First-principles data

Co2 Nb1 in Fd-3m by DFT (LDA) => calculated density 9.793 g/cm3, avg. NN distance r$_{NN}$ 2.463 Å, lattice parameter a 6.588 Å, average distance from the Nb site to its 16 nearest neighbors 2.762 Å [lab value: a = 6.784 Å (X-ray powder diffraction)]
MgCu2-type BaPd$_{2}$, under biaxial strain of +0.8% in the (001) plane by DFT-r2SCAN => calculated density 8.976 g/cm3, avg. NN distance r$_{NN}$ 2.988 Å, shortest Ba–X distance (X in the first shell) 3.300 Å, longest Ba–neighbour distance in the first coordination sphere 3.478 Å, strain along the (001) plane normal -1.050 %
Al2 Ca1 La1 O6 in Fm-3m by DFT-PBE => calculated density 5.037 g/cm3, avg. NN distance r$_{NN}$ 2.049 Å, lattice parameter a 7.570 Å, average distance from the Al site to its 6 nearest neighbors 1.893 Å
N2 Se1 Ti2 in Cmc2$_{1}$ by DFT-PBEsol => calculated density 3.698 g/cm3, avg. NN distance r$_{NN}$ 1.994 Å, lattice parameter a 11.62 Å, unit-cell edge length b 5.898 Å, unit cell dimension c 5.310 Å, average distance from the Se site to its 2 nearest neighbors 2.418 Å